crystal, symmetry, theory, remark, calculated band gap [eV], observed
trigonal ClKO3, "P3m1, trigonal", DFT (r2SCAN), -, 3.52, ClKO3 (P21/m): band gap = 8.0 eV (reflection and photoemission yield spectra)
monoclinic MgNdO6OsPb, "P2_1, monoclinic", hybrid DFT (HSE06), 4f levels left out, 2.19, -
LiInI4, P21/c, an optimally tuned hybrid with spin-orbit coupling, -, 4.06, -
rhombohedral FeGeScSe5, "R3m, rhombohedral", r²SCAN+rVV10, -, 0.00, -
cubic ordered NaBa2I0.25Br0.75O6, "Pm-3m, cubic", hybrid DFT (HSE06), -, 3.01, -
monoclinic AuCsKPb3RbSn, "Pc, monoclinic", G0W0 with spin-orbit coupling, -, 1.04, -
RuV2O7, C2/m, r²SCAN+rVV10, -, 0.51, -
monoclinic C3CrFe5, "P2/m, monoclinic", DFT-PBEsol, -, 0.00, -
MnTe, P-3m1, r²SCAN+rVV10, -, 1.26, "MnTe (hexagonal, P63/mmc): optical gap = 1.25 eV (300 K, optical absorption and reflection)"
NiCuCd2Zn2, C2/m, r²SCAN+rVV10, -, 0.00, -
rhombohedral MoNi2Si2, "R-3m, rhombohedral", DFT (r2SCAN), -, 0.00, -
cubic double perovskite CrO6RuSr2, -, DFT (r2SCAN), -, 0.63, -
tetragonal N2SSr2, "I4_1/amd, tetragonal", DFT (r2SCAN), -, 0.85, -
monoclinic AsCdK4P, "Cm, monoclinic", DFT (r2SCAN), -, 0.96, -
RbBC8, P-62m, r²SCAN+rVV10, -, 0.48, -
Nb3Pd4C3, P-3, DFT (r2SCAN), -, 0.00, -
rhombohedral S2Se7Ti6, "R-3, rhombohedral", DFT (r2SCAN), -, 0.63, -
orthorhombic GdO3Sc, -, hybrid DFT (HSE06), -, 6.19, -
rhombohedral AlCoFe15Lu10Mo3, "R3m, rhombohedral", DFT (r2SCAN), -, 0.00, -
orthorhombic YFeO3, Pnma, hybrid DFT (HSE06), -, 3.63, band gap = 2.6 eV (n-type)
trigonal AlMn3NbZr, "P-3m1, trigonal", DFT (r2SCAN), -, 0.00, -
rhombohedral KSbTe2, "R-3m, rhombohedral", G0W0 with spin-orbit coupling, -, 1.18, -
tetragonal GaLiSe4Si, "I-4, tetragonal", HSEsol, -, 3.69, -
Ca3Ru4Ge4, I-43m, DFT (r2SCAN), -, 0.00, -